Computed values

Crystal; Symmetry; Case; Method; Remark; Result; experiment
Na2CoSe2; Ibam; neutral Se_Co defect, 30-atom cell; r2SCAN; not the ground state; "density of states within about 0.4 eV of the Fermi level 0.333 states/eV per atom; spin polarisation near the Fermi level -15.71 %; net spin moment of the cell 15.39 μB; largest spin moment on one atom 2.359 μB"; -
Sc3Ru2Cu (110) surface; P4/mmm; 4.5 Å film; r2SCAN; -; "mean distance to the nearest neighbour 2.588 Å; distance between the film's outermost nuclei 2.373 Å; shortest distance between two atoms 2.559 Å"; -
Co3Ru3Ge2Si; P-62m; -; optB88-vdW; -; net moment 0.60 μB/atom; -
Ti4MoC4N; R-3m; Ru_Mo defect, 1 in 4; r2SCAN; -; density of states within about 0.4 eV of the Fermi level 0.290 states/eV per atom; -
MgHg2Zn2Se5; I-4m2; (100) surface, 8.3 Å film; MS-B86bl; -; electron affinity 4.08 eV; -
Ba2CoN2; C2/m; -; r2SCAN; -; calculated band gap 0.00 eV; -
Y4N2Te3; C2/m; -; HSEsol; -; calculated smallest direct gap 1.823 eV; -
TiS; P-6m2; V substituting for Ti, 1 in 18; r²SCAN+SOC; -; density of states within about 0.4 eV of the Fermi level 0.314 states/eV per atom; -
BeHg2Te3; P3m1; neutral Hg vacancy (site 1 of 4), 36-atom cell; r2SCAN; -; "mean outward shift of the defect site's first shell of neighbours -0.343 Å; largest shift of a host atom 0.370 Å"; -
SrMg5P4; P-3m1; (11-20) surface, 6.3 Å film; r2SCAN; -; surface energy 0.98 J/m2; -
Y5TiN6 (010) surface; C2/m; 15.1 Å film; PBEsol; -; surface energy 2.04 J/m2; -
Au2SeSO8; P-4; -; MACE-MPA-0 (machine-learned potential); -; energy of formation -0.69 eV/atom; -
CaMnAsH (100) surface; P4/nmm; 7.6 Å film; HSE06; -; net moment 1.04 μB/atom; -
antiferrodistortive STO; -; H_O defect (6-fold site), 1 in 24; r2SCAN; doubtful: the moment doesn't fit the electron count, so bands are partly filled on this k-mesh; "calculated widest gap near the Fermi level 2.395 eV; calculated gap between filled and empty levels 0.000 eV"; SrTiO3 (perovskite, I4/mcm): band gap = 3.25 eV (single crystal, 8 K, time-gated photoluminescence)
Cu2ZnSiO4 (010) surface; C2/m; 7.0 Å film; HSE06; -; calculated band gap 2.33 eV; -
ordered Ta0.5Nb1.5SnO6; P1; -; PBEsol0+SOC; -; calculated band gap 3.29 eV; -
Mg2TiSiN4; Pmn21; neutral V_Si defect, 32-atom cell, from the pure elements; r²SCAN+rVV10; -; defect formation energy 11.99 eV; -
NaErO2; R-3m; -; PBEsol; -; volume 13.4 Å³/atom; volume = 13.72 Å³/atom (diffraction)
silver bismuth telluride; R-3m; P_Te defect, 1 in 14; SevenNet-0 (machine-learned potential); -; substitution energy 0.76 eV; -
ZrNi8Zn3; P3m1; Cd substituting for Zn (next to 12 Ni, 1 Zn and 3 Zr), 1 in 9; HSE06; -; substitution energy 0.30 eV; -
Heusler Co2MnGa; Fm-3m; Ir substituting for Ga, 1 in 8; PBEsol; -; "density of states within about 0.4 eV of the Fermi level 0.750 states/eV per atom; spin polarisation near the Fermi level 36.68 %; net spin moment of the cell 36.2 μB; largest spin moment on one atom 2.704 μB"; -
RuIr6Ga; P4/mmm; Ag_Ru defect, 1 in 4; PBEsol; -; density of states within about 0.4 eV of the Fermi level 0.812 states/eV per atom; -
ordered TaW0.5Mo0.5; P4/mmm; -; EAM (force field); -; lowest optical phonon at the zone centre (negative if imaginary) 108.4 cm⁻¹; -
UBi2O6 (11-20) surface; P-3m1; 7.7 Å film; HSEsol; -; ionization energy 6.07 eV; -